First-principles data

crystal; symmetry; case; theory; result; experimental value
rhombohedral manganese disulphide; No. 166; 2D sheet, 3 layers; DFT-LDA; theoretical energy gap 0.00 eV; bulk MnS2 (Pa-3): band gap = 2.0 eV (approximate value quoted from Zhou et al.)
(110)-oriented cubic ScTiCo2 surface; No. 225; 6.4 Å film; optPBE-vdW; vacuum work function 4.14 eV; -